First-principles data

CaPdSn2 (space group Cmcm), at 4 GPa by r²SCAN => lattice constant a 4.404 angstrom, lattice constant b 10.94 angstrom, c 7.325 angstrom, density 7.224 g/cm^3, ⟨d_NN⟩ 2.817 angstrom, shortest bond length from Ca to its first coordination sphere 3.000 angstrom; vs experiment: CaPdSn2 (Cmcm): a = 4.427, b = 11.138, c = 7.456 Å (X-ray diffraction, on the paper's own axes)
AlPt12Fe3 (space group P4/mmm, no. 123) by PBEsol => lattice constant a 3.869 angstrom, c 15.37 angstrom, density 18.29 g/cm^3, ⟨d_NN⟩ 2.718 angstrom, shortest bond length from Fe to its first coordination sphere 2.711 angstrom, longest Fe bond length in the first coordination shell 2.736 angstrom
CrRbI3 (space group C2/m, no. 12), treated as non-magnetic by PBEsol => lattice constant a 13.36 angstrom, lattice constant b 7.714 angstrom, c 6.420 angstrom, density 5.202 g/cm^3, ⟨d_NN⟩ 2.903 angstrom
moschelite (HgI) (space group I4/mmm), at 0.5 GPa by r²SCAN+D3(BJ) => lattice constant a 4.868 angstrom, c 11.76 angstrom, density 7.806 g/cm^3, ⟨d_NN⟩ 2.699 angstrom, shortest Hg–X distance (X any atom) 2.624 angstrom; vs experiment: HgI (tetragonal, I4/mmm) at ambient pressure: a = 4.92, c = 11.61 Å, density = 7.7 g/cm³ (298 K)
CuY3Se6 (space group P-1, no. 2) by r²SCAN => lattice constant a 4.279 angstrom, lattice constant b 6.970 angstrom, c 8.762 angstrom, density 5.278 g/cm^3, ⟨d_NN⟩ 2.624 angstrom, shortest bond length from Y to its first coordination sphere 2.851 angstrom
Ag2AsOF5 (space group Imm2, no. 44), biaxial ε_∥ = +2%, (001) plane by HSE06 => lattice constant a 6.476 angstrom, lattice constant b 8.004 angstrom, c 6.366 angstrom, density 4.043 g/cm^3, ⟨d_NN⟩ 1.863 angstrom, shortest bond length from F to its first coordination sphere 1.770 angstrom
Ni2Se3S (space group C2/m), +0.75% biaxial strain in the (010) plane by r²SCAN+D3(BJ) => lattice constant a 11.59 angstrom, lattice constant b 3.481 angstrom, c 11.52 angstrom, density 6.160 g/cm^3, ⟨d_NN⟩ 2.333 angstrom, shortest bond length from Ni to its first coordination sphere 2.250 angstrom
W8V (space group I4/mmm, no. 139) by PBEsol => lattice constant a 9.404 angstrom, c 3.137 angstrom, density 18.21 g/cm^3, ⟨d_NN⟩ 2.703 angstrom
PdAuBi2 (space group P-3m1), at 2 GPa by r²SCAN => lattice constant a 4.419 angstrom, c 5.609 angstrom, density 12.62 g/cm^3, ⟨d_NN⟩ 2.829 angstrom, avg. NN distance at the Bi site (6 neighbors) 2.914 angstrom
SnIn4Au2 (space group I4mm, no. 107), -2.4% [001] uniaxial strain by r²SCAN => lattice constant a 3.338 angstrom, c 29.24 angstrom, density 9.905 g/cm^3, ⟨d_NN⟩ 3.031 angstrom, shortest bond length from In to its first coordination sphere 2.974 angstrom, longest In bond length in the first coordination shell 3.667 angstrom
PtPdTa6 (space group Pm-3, no. 200), -1.6% [111] uniaxial strain by r²SCAN => lattice constant a 5.161 angstrom, density 16.76 g/cm^3, ⟨d_NN⟩ 2.650 angstrom, shortest bond length from Pt to its first coordination sphere 2.871 angstrom, longest Pt bond length in the first coordination shell 2.898 angstrom, average lateral strain 0.563 %
Al3B4N6As (space group R3m, no. 160) by r²SCAN => lattice constant a 2.929 angstrom, c 50.73 angstrom, density 3.743 g/cm^3, ⟨d_NN⟩ 1.659 angstrom
In4NP2As (space group P3m1, no. 156) by r²SCAN => lattice constant a 4.052 angstrom, c 13.34 angstrom, density 5.343 g/cm^3, ⟨d_NN⟩ 2.425 angstrom
Chevrel-phase Mo3Te4, -2% [0001] uniaxial strain by r²SCAN => lattice constant a 10.45 angstrom, c 11.67 angstrom, density 7.203 g/cm^3, ⟨d_NN⟩ 2.714 angstrom, shortest bond length from Te to its first coordination sphere 2.745 angstrom, longest Te bond length in the first coordination shell 2.888 angstrom; vs experiment: unstrained Mo3Te4 (R-3): a = 10.2, c = 11.65 Å
Pu3Al (space group P4mm) by PBEsol => lattice constant a 4.561 angstrom, c 3.757 angstrom, density 16.13 g/cm^3, ⟨d_NN⟩ 2.626 angstrom, shortest bond length from Al to its first coordination sphere 2.915 angstrom, longest Al bond length in the first coordination shell 3.305 angstrom; vs experiment: Pu3Al (SrPb3 type, P4/mmm): density = 13.45 g/cm³ (X-ray diffraction)
AlCuRu (space group Imma, no. 74), +1% [001] uniaxial strain by r²SCAN => lattice constant a 4.629 angstrom, lattice constant b 5.006 angstrom, c 6.714 angstrom, density 8.178 g/cm^3, ⟨d_NN⟩ 2.488 angstrom, shortest bond length from Ru to its first coordination sphere 2.758 angstrom
PdAu (space group R-3m), -3% biaxial strain in the (11-20) plane by r²SCAN => lattice constant a 2.824 angstrom, c 13.39 angstrom, density 15.79 g/cm^3, ⟨d_NN⟩ 2.745 angstrom, shortest bond length from Au to its first coordination sphere 2.745 angstrom, longest Au bond length in the first coordination shell 2.981 angstrom
HfTiPd2Ni2Al2 (space group Pmn21), -1% biaxial strain in the (001) plane by r²SCAN => lattice constant a 4.297 angstrom, lattice constant b 8.626 angstrom, c 6.213 angstrom, density 8.805 g/cm^3, ⟨d_NN⟩ 2.592 angstrom, shortest bond length from Al to its first coordination sphere 2.568 angstrom
CoRh4Ti5 (space group P4/mmm, no. 123) by PBEsol => lattice constant a 2.921 angstrom, c 16.46 angstrom, density 8.392 g/cm^3, ⟨d_NN⟩ 2.627 angstrom
GaInPSb (space group P3m1, no. 156) by r²SCAN => lattice constant a 4.242 angstrom, c 6.993 angstrom, density 5.141 g/cm^3, ⟨d_NN⟩ 2.491 angstrom
Cu4W3NbTi4 (space group P-1, no. 2), pressure: 5 GPa by r²SCAN => lattice constant a 6.272 angstrom, lattice constant b 6.275 angstrom, c 9.323 angstrom, density 10.47 g/cm^3, ⟨d_NN⟩ 2.616 angstrom, shortest bond length from Nb to its first coordination sphere 2.702 angstrom
NiFe2Se4 (space group C2/m), -2.25% biaxial strain in the (001) plane by r²SCAN => lattice constant a 12.66 angstrom, lattice constant b 3.426 angstrom, (001) out-of-plane strain 1.016 %; vs experiment: NiFe2Se4 (C2/m): b = 3.54 Å (X-ray diffraction, on the paper's own axes)
IrLi2Na2O4 (space group C2/m, no. 12) by r²SCAN => lattice constant a 10.46 angstrom, lattice constant b 3.194 angstrom, c 7.622 angstrom, density 5.241 g/cm^3, ⟨d_NN⟩ 2.016 angstrom, interaxial angle β in the conventional cell 128.1 deg
TiZnF6 (space group Fm-3m, no. 225), pressure: 4 GPa by HSE06 => lattice constant a 7.694 angstrom, density 3.314 g/cm^3, ⟨d_NN⟩ 1.870 angstrom, shortest bond length from Zn to its first coordination sphere 1.995 angstrom, longest Zn bond length in the first coordination shell 1.995 angstrom, ΔV/V -3.877 %
AgErTe2 (space group P-42_1m, no. 113), pressure: 1 GPa by PBEsol => lattice constant a 6.849 angstrom, density 8.020 g/cm^3, ⟨d_NN⟩ 2.866 angstrom, shortest bond length from Ag to its first coordination sphere 2.840 angstrom, longest Ag bond length in the first coordination shell 2.840 angstrom, ΔV/V -2.907 %; vs experiment: AgErTe2 (tetragonal, AgGdTe2 type, P-421m) at ambient pressure: density = 7.6 g/cm³ (single crystal, X-ray)
Sn4Hg2S3Te3 (space group Pm) by HSE06 => lattice constant a 7.570 angstrom, lattice constant b 4.373 angstrom, c 11.07 angstrom, density 6.293 g/cm^3, ⟨d_NN⟩ 2.710 angstrom, interaxial angle β in the conventional cell 102.8 deg
Mg2BaSi2O7 (space group C2/c, no. 15), +1% [100] uniaxial strain by r²SCAN => lattice constant a 7.316 angstrom, lattice constant b 12.69 angstrom, c 13.70 angstrom, density 3.699 g/cm^3, ⟨d_NN⟩ 1.772 angstrom, shortest bond length from Mg to its first coordination sphere 1.953 angstrom; vs experiment: Mg2BaSi2O7 (C2/c): a = 7.241, b = 12.71, c = 13.75 Å (295 K, powder XRD, on the paper's own axes)
Ni5Mn4 (space group I4/mmm, no. 139), biaxial ε_∥ = +3%, (001) plane by PBEsol (remark: not the ground state) => lattice constant a 7.698 angstrom, c 3.470 angstrom, density 8.288 g/cm^3, ⟨d_NN⟩ 2.470 angstrom, shortest bond length from Ni to its first coordination sphere 2.468 angstrom, longest Ni bond length in the first coordination shell 2.581 angstrom
alpha-VSr2O4 (space group I4/mmm, no. 139), biaxial ε_∥ = +1.5%, (001) plane by r²SCAN => lattice constant a 3.855 angstrom, c 12.57 angstrom, density 5.156 g/cm^3, ⟨d_NN⟩ 2.101 angstrom, shortest bond length from Sr to its first coordination sphere 2.485 angstrom, longest Sr bond length in the first coordination shell 2.730 angstrom; vs experiment: unstrained VSr2O4 (I4/mmm): a = 3.827, c = 12.548 Å (powder, 20 K, high-resolution synchrotron XRD)
BaSrZn6In (space group P3m1) by r²SCAN => lattice constant a 6.015 angstrom, c 6.334 angstrom, density 6.124 g/cm^3, ⟨d_NN⟩ 2.780 angstrom
VSn2S4Se2 (space group Cm), spins ferromagnetic by rVV10 => lattice constant a 13.65 angstrom, lattice constant b 3.675 angstrom, c 8.699 angstrom, density 4.488 g/cm^3, ⟨d_NN⟩ 2.519 angstrom, interaxial angle β in the conventional cell 103.0 deg
Al8AgNi6Pt (space group Cmmm, no. 65) by PBEsol => lattice constant a 5.754 angstrom, lattice constant b 24.35 angstrom, c 2.863 angstrom, density 7.211 g/cm^3, ⟨d_NN⟩ 2.504 angstrom